Simulation summary

Calculations on W2B (ditungsten boride) (#140) (+4.5% uniaxial strain along [100]) with PBEsol yield an atomic volume of 12.4 Å^3/atom. Measurements on unstrained W2B (I4/mcm) find a volume of 12.26 Å³/atom (diffraction). Calculations on ordered Ge0.125Si0.875 (#121) (+1% biaxial strain in the (001) plane) with GFN1-xTB (tight binding) yield an atomic volume of 22.5 Å^3/atom. With PBEsol, we obtain for ScAuPb (F-43m) an atomic volume of 23.2 Å^3/atom. With optB88-vdW, we obtain for ordered Sn0.375Si0.125Ge0.5 (#160) an atomic volume of 28.5 Å^3/atom. Calculations on La3STe2 (#164) with r²SCAN+SOC yield an atomic volume of 31.2 Å^3/atom. With LDA, we obtain for NaCl-type barium oxide (at 8 GPa) an atomic volume of 18.6 Å^3/atom. With r²SCAN+D3(BJ), we obtain for FrLuS2 (#194) an atomic volume of 28.1 Å^3/atom. Calculations on CdZn6S7 (R3m) with Stillinger-Weber (force field) yield an atomic volume of 20.4 Å^3/atom.